{"formula": "SbGaO3", "sg": "Pcca", "xc": "r2SCAN meta-GGA", "remark": "without LO-TO splitting", "highest zone-center phonon [cm-1]": 806}
{"formula": "MnGa", "sg": "Pm-3m", "xc": "GW (G₀W₀@PBEsol)", "density of states within about 0.2 eV of the Fermi level [states/eV per atom]": 0.887, "spin polarisation near the Fermi level [%]": -40.47}
{"formula": "Mo2InGaO8", "sg": "Imm2", "xc": "DFT-LDA", "magnetic moment [μB/atom]": 0.1}
{"formula": "Al2ScZn", "sg": "F-43m", "xc": "r2SCAN meta-GGA", "density of states within about 0.2 eV of the Fermi level [states/eV per atom]": 0.624, "Drude plasma energy (mean over directions) [eV]": 7.042, "resistivity times mean free path, ρλ (mean over directions) [10⁻¹⁶ Ω m²]": 7.543}
{"formula": "B1 hafnium(IV) carbide", "case": "under uniaxial strain of +1.5% in the [110] direction, other dimensions fixed", "xc": "revTPSS", "density of states within about 0.2 eV of the Fermi level [states/eV per atom]": 0.143, "energy relative to the unstrained cell [meV/atom]": 4.111, "uniaxial stress, positive in tension [GPa]": 7.143}
{"formula": "gallium orthoniobate", "sg": "C2/m", "case": "(001) biaxial strain, ε = -0.75%", "xc": "DD-PBE0", "calculated band gap [eV]": 5.8}
{"formula": "Zn5SSe4", "sg": "R3m", "case": "(11-20) biaxial strain, ε = -2.4%", "xc": "r2SCAN meta-GGA", "calculated band gap [eV]": 1.9, "experiment": "ZnS0.2Se0.8 (P63mc): band gap = 2.84 eV (nanostructure, UV-vis absorption edge)"}
{"formula": "Hg3Mg3S5Te", "sg": "P3m1", "xc": "GGA-PBEsol", "shear modulus (Hill average) [GPa]": 14.77, "Young's modulus (Hill average) [GPa]": 40.58, "elastic constant C11 [GPa]": 76.85, "elastic constant C12 [GPa]": 48.33, "elastic constant C13 [GPa]": 38.15, "elastic constant C33 [GPa]": 79.48}
{"formula": "Sc2ZrPd2Pt", "sg": "Immm", "xc": "BEEF-vdW", "density of states within about 0.4 eV of the Fermi level [states/eV per atom]": 0.643}
{"formula": "SrVF6", "sg": "R-3m", "xc": "AM05", "magnetic moment [μB/atom]": 0.1}
{"formula": "YInGe2O7", "sg": "C2", "case": "+2% biaxial strain in the (001) plane", "xc": "HSE06+BSE", "refractive index at 589 nm with excitons": 1.959}
{"formula": "Nb2Ru3Co", "sg": "R-3m", "case": "fixed Nb2Fe3Co cell", "xc": "GGA-PBEsol", "remark": "without LO-TO splitting", "highest zone-center phonon [cm-1]": 464}
{"formula": "YScSb2O8", "sg": "I-4m2", "xc": "GGA-PBEsol", "formation energy [eV/atom]": -2.2}
{"formula": "CuHg2ScSe4", "sg": "I-4", "xc": "evGW@r²SCAN", "calculated band gap [eV]": 1.2}
{"formula": "SrAl4O7", "sg": "C2/c", "case": "+2% biaxial strain in the (001) plane, other dimensions held", "xc": "r2SCAN meta-GGA", "static dielectric constant": 7}
{"formula": "Zr2VC3", "sg": "Immm", "case": "on the lattice of Zr2TiC3", "xc": "GGA-PBEsol", "density of states within about 0.2 eV of the Fermi level [states/eV per atom]": 0.386, "Drude plasma energy (mean over directions) [eV]": 4.142, "resistivity times mean free path, ρλ (mean over directions) [10⁻¹⁶ Ω m²]": 13.15}
{"formula": "barium gallate", "sg": "I4_1/a", "xc": "GGA-PBEsol", "remark": "doubtful", "hole mass (harmonic mean over directions) [m_e]": 3.543}
{"formula": "Zr2S2SeTe", "sg": "P3m1", "xc": "r²SCAN+rVV10", "remark": "without LO-TO splitting", "highest zone-center phonon [cm-1]": 321}
{"formula": "Tl3H2Br", "sg": "Immm", "case": "1.5 GPa", "xc": "GGA-PBEsol", "remark": "doubtful", "lattice constant a [Å]": 3.459, "lattice constant c [Å]": 12.22, "mean distance to the nearest neighbour [Å]": 2.478}
{"formula": "NbSiAs", "sg": "P4/nmm", "case": "(110) biaxial strain, ε = -2%", "xc": "HSE03", "density of states within about 0.2 eV of the Fermi level [states/eV per atom]": 0.185, "energy relative to the unstrained cell [meV/atom]": 17.88, "mean in-plane stress, positive in tension [GPa]": -9.420}
{"formula": "LiTiPtAl", "sg": "F-43m", "xc": "PET-OMat-S (machine-learned potential)", "lowest optical phonon at the zone centre (negative if imaginary) [cm⁻¹]": 196.3, "mean lattice thermal conductivity at 300 K [W/(m K)]": 16.54, "mean lattice thermal conductivity at 300 K with a single isotope of each element [W/(m K)]": 16.98}
{"formula": "TaRhGe", "sg": "F-43m", "xc": "PBEsol0", "calculated band gap [eV]": 2.5}
{"formula": "BeAg2GeTe4", "sg": "I-42m", "xc": "GGA-PBEsol", "remark": "without LO-TO splitting", "highest zone-center phonon [cm-1]": 451}
{"formula": "NbVO5", "sg": "P4/nmm", "xc": "B1WC", "calculated band gap [eV]": 3.1}
{"formula": "Ba2OsO6", "sg": "P-3m1", "xc": "r2SCAN meta-GGA", "remark": "doubtful: two programs disagree under PBEsol", "mean electronic relative permittivity": 5.415, "long-wavelength refractive index (mean over directions)": 2.327}
{"formula": "Be2CdZnO4", "sg": "P3m1", "xc": "MACE-MPA-0 (machine-learned potential)", "lowest optical phonon at the zone centre (negative if imaginary) [cm⁻¹]": 50.46}
{"formula": "ZrNbAlC", "sg": "P-3m1", "xc": "SevenNet-0 (machine-learned potential)", "shear modulus (Hill average) [GPa]": 48.72, "Young's modulus (Hill average) [GPa]": 129.9, "energy relative to the P63mc structure [meV/atom]": -3.39, "Poisson's ratio (Hill average)": 0.333, "longitudinal speed of sound in a polycrystal [km/s]": 5.830, "transverse speed of sound in a polycrystal [km/s]": 2.914}
{"formula": "Ge3Si7", "sg": "Imm2", "xc": "DFT-LDA", "remark": "doubtful: the gap is so narrow that the bands may be inverted", "electron effective mass [m_e]": 0.27}
{"formula": "ScAlN2", "sg": "P-4m2", "case": "(001) biaxial strain, ε = +2%", "xc": "WC", "volume [Å³/atom]": 13}
{"formula": "TaV2C2", "sg": "R-3m", "xc": "vdW-DF3-opt1", "density of states within about 0.2 eV of the Fermi level [states/eV per atom]": 0.518}
{"formula": "MgPbSSe", "sg": "P4/mmm", "xc": "r2SCAN meta-GGA", "density [g/cm³]": 5.829, "mean distance to the nearest neighbour [Å]": 2.852, "lattice constant a [Å]": 4.136, "lattice constant c [Å]": 5.705, "mean distance from the Pb site to its 6 nearest neighbours [Å]": 2.900}
{"formula": "Sr2ScPO6", "sg": "I4/mmm", "case": "fixed Sr2ScSbO6 cell", "xc": "WC", "calculated band gap [eV]": 3.1}